Calculated properties

Within PBE, PbZnTe$_2$ [No. 140] (at 4 GPa) is found to have an a-axis length of 7.805 angstrom, a unit-cell parameter c of 6.987 angstrom, a D$_{calc}$ of 8.236 g/cm^3, a mean NN distance of 2.851 angstrom, a shortest Te–X distance (X in the first shell) of 2.686 angstrom and a longest Te–X distance (X = first-shell neighbor) of 2.686 angstrom.

SnMoSe4 [P2/m] was studied in r2SCAN+rVV10, where its DOS within ~0.2 eV of E$_F$ equals 0.497 states/eV per atom.

YCrGe$_2$ [No. 63] was studied in PET-OMat-S (machine-learned potential) (remark: without LO-TO splitting), where its top zone-centre optical mode equals 309 1/cm.

Within PBEsol, PbFe$_2$HfO$_6$ [No. 146] is found to have a V/N of 12 Å³/atom.

Within AM05, Mn$_3$Sn [No. 194] (in the ferromagnetic phase) is found to have a net magnetic moment μ of 1.2 Bohr magnetons per atom.

Ga$_2$SeS [No. 160] was studied in LDA, where its computed bandgap energy equals 0.9 eV.

Zr2VCo3Si3 [Amm2] was studied in RPBE (remark: doubtful: it includes the strain energy of another functional's geometry), where its formation energy equals -0.7 eV atom⁻¹.

Within MS2, PbSi$_3$C$_2$Ge$_2$ [No. 8] is found to have a computed bandgap energy of 0.0 eV.

Within PBE, TaCoP [No. 62] is found to have a maximum local spin moment of 0.000 μB.

Within PET-MAD-S 1.6+D3(BJ) (machine-learned potential), Sc$_2$InAl$_2$N$_5$ [No. 166] is found to have an elastic tensor component C$_{44}$ of 149.5 GPa, a Voigt-Reuss-Hill Poisson ratio ν$_{VRH}$ of 0.218, a polycrystalline P-wave velocity of 9.043 km/s, an isotropic aggregate V$_S$ of 5.433 km/s and a Debye temperature (elastic) of 825.1 K.

Within HSE06@PBE, Li$_2$Sr$_6$SbAsO$_{12}$ [No. 148] ((11-20) plane strained biaxially by -0.8%) is found to have a computed E$_g$ (direct) of 5.293 eV.

Within r2SCAN+rVV10, Cd$_2$Pb$_3$Se$_2$Te$_3$ [No. 8] (remark: doubtful: it includes the strain energy of another functional's geometry) is found to have a formation energy of -0.4 eV atom⁻¹.

Within PBEsol, Ba$_2$ScTaO$_6$ [No. 25] ((010) plane strained biaxially by -2%) is found to have a longest O–X distance (X = first-shell neighbor) of 2.226 angstrom and an ε$_⊥$ (normal to the (010) plane) of 1.284 %.

A sheet of HfSTe (+0.5% biaxial strain in its plane) was studied in MS2 (remark: doubtful), where its DOS within ~0.2 eV of E$_F$ equals 0.160 states/eV per atom.

InAlSb2 [R-3m] was studied in LDA, where its V/N equals 25 Å³/atom.

Within GFN1-xTB (tight binding), Mo$_4$S$_5$Se$_3$ [No. 6] ((001) plane strained biaxially by -1.6%) is found to have a m$_e$* of 0.86 m₀.

An ultrathin sheet of CdCl$_2$ was studied in PBEsol, where its lowest zone-centre optic mode frequency (negative when imaginary) equals 125.7 1/cm.

In$_4$PBi$_3$ [No. 38] was studied in MACE-MPA-0 (machine-learned potential), where its lowest zone-centre optic mode frequency (negative when imaginary) equals 14.60 1/cm.

Within HSE06@PBE, NbSbO5 [Cc] is found to have a computed E$_g$ (direct) of 3.776 eV.

ZrNbTi$_2$O$_8$ [No. 21] ((010) plane strained biaxially by +0.8%) was studied in PBE, where its computed bandgap energy equals 0.0 eV.

Within LAK, MgCu2-type SrAl$_2$ [No. 227] is found to have a DOS within ~0.2 eV of E$_F$ of 0.440 states/eV per atom.

B2 CoFe was studied in MACE-MPA-0 (machine-learned potential), where its compression modulus equals 212 GPa. In experiments on it, the bulk modulus is 188 GPa (300 K).

Within PBEsol, InGaN$_2$ [No. 115] is found to have a formation energy of -0.4 eV atom⁻¹.

Within PBEsol, Co7Cu3 [Amm2] (+2% uniaxial strain along [010], other dimensions held) is found to have a computed bandgap energy of 0.0 eV.